Simulation summary

Task: estimate the DFT (PBEsol) result for the (010) surface plane of Ga2MnO4 (C2/m) (7.5 Å thick film) (remark: not the ground state).
Answer: max. atomic spin moment m_s 4.220 Bohr magnetons

Task: estimate the r2SCAN+rVV10 result for a neutral F interstitial (F_i) in double perovskite OsFeCa2O6 (calculated in a cell of 40 atoms) (remark: doubtful).
Answer: max. atomic spin moment m_s 3.926 Bohr magnetons

Q: What does DFT (PBEsol) give for Gd2O3 (Ia-3)?
A: The max. atomic spin moment m_s is 6.786 Bohr magnetons.

Experiment gives CuWO4 (P-1) an ordered moment of 0.67 μB (for Cu).
Task: estimate the N12 result for triclinic CuWO4 (P-1) (remark: not the ground state).
Answer: max. atomic spin moment m_s 0.575 Bohr magnetons

Task: estimate the rVV10 result for a 2D sheet of PtSn2VS8 (Cm) (1L).
Answer: max. atomic spin moment m_s 1.035 Bohr magnetons

Task: estimate the vdW-DF2 result for the (100) surface plane of AlVO3 (P21/m) (14.7 Å thick film) (remark: not the ground state).
Answer: max. atomic spin moment m_s 1.867 Bohr magnetons

Task: estimate the DFT (PBEsol) result for a neutral Ge vacancy (VGe) in CaGeO3 (R-3) (calculated in a cell of 40 atoms).
Answer: max. atomic spin moment m_s 0.481 Bohr magnetons

Q: What does r2SCAN+rVV10 give for CoNa4O4 (P-1) (remark: not the ground state)?
A: The max. atomic spin moment m_s is 3.066 Bohr magnetons.

Task: estimate the r2SCAN meta-GGA result for CrInBaF6 (P3m1).
Answer: max. atomic spin moment m_s 2.541 Bohr magnetons

When LaVO3 (Pnma) is measured, the ordered moment is 1.2 μB (for V).
Q: What does HSE03 give for LaVO3 (Pnma) (remark: not the ground state)?
A: The max. atomic spin moment m_s is 1.494 Bohr magnetons.

Q: What does PBEsol+SOC give for Mo2VCsO8 (P-3)?
A: The max. atomic spin moment m_s is 1.586 Bohr magnetons and the maximum magnitude of the site-projected orbital moment is 0.056 Bohr magnetons.

Task: estimate the revM11 result for S replacing Cl (SCl) in AuRb4I2Cl (P2/m) (1 of 4 replaced) (remark: doubtful: differences from other cells or methods may come from unequal k-meshes, smearings or other settings).
Answer: max. atomic spin moment m_s 0.525 Bohr magnetons

Q: What does r2SCAN+D3(BJ) give for a neutral N self-interstitial (N_i) in ordered YSc2.5Ga0.5N4 (C222) (calculated in a cell of 32 atoms) (remark: doubtful: the result may have an error that comes from the set-up or the analysis)?
A: The max. atomic spin moment m_s is 0.220 Bohr magnetons.

Task: estimate the HSE06 hybrid DFT result for Rh replacing Sr (RhSr) in SnSr2O4 (P42/ncm) (1 of 8 replaced) (remark: doubtful: differences from other cells or methods may come from unequal k-meshes, smearings or other settings).
Answer: max. atomic spin moment m_s 0.677 Bohr magnetons

Task: estimate the DFT (PBEsol) result for Tl2MnCl2Br4 (I4/mmm).
Answer: max. atomic spin moment m_s 2.792 Bohr magnetons

Q: What does DFT (PBEsol) give for Sb replacing Se (SbSe) (site 1 of 6) in a sheet of ordered W0.2Mo0.8S0.8Se1.2 (1 of 12 replaced)?
A: The max. atomic spin moment m_s is 0.136 Bohr magnetons.

Task: estimate the HSE06 hybrid DFT result for Ga replacing Zr (GaZr) in monoclinic ZrO2 (P21/c) (1 of 8 replaced).
Answer: max. atomic spin moment m_s 0.576 Bohr magnetons

Task: estimate the r2SCAN meta-GGA result for the (100) surface plane of BiCuTlCl6 (C2) (10.4 Å thick film).
Answer: max. atomic spin moment m_s 0.576 Bohr magnetons

Task: estimate the PBEsol+U result for CuUBa2O6 (I4/m).
Answer: max. atomic spin moment m_s 0.612 Bohr magnetons

Experimentally, Ta2NiO6 (P42/mnm) has an ordered moment of 1.6 μB (for Ni, 1.5 K, neutron powder diffraction).
Task: estimate the vdW-DF-C09 result for Ta2NiO6 (P42/mnm).
Answer: max. atomic spin moment m_s 1.539 Bohr magnetons

Q: What does HISS give for a (10-10)-cut slab of VTl2AgCl6 (thickness ≈ 12 Å, indices referred to the ordered cell)?
A: The max. atomic spin moment m_s is 1.829 Bohr magnetons.

Q: What does r2SCAN meta-GGA give for V substituting for Hf in Ba2HfO4 (I4/mmm) (1 in 5)?
A: The max. atomic spin moment m_s is 0.972 Bohr magnetons.

Task: estimate the DFT (PBEsol) result for CrKO2 (C2/m).
Answer: max. atomic spin moment m_s 2.708 Bohr magnetons

Q: What does HISS give for a 2D sheet of HMnCl3 (P-1) (1L) (remark: not the ground state)?
A: The max. atomic spin moment m_s is 4.621 Bohr magnetons.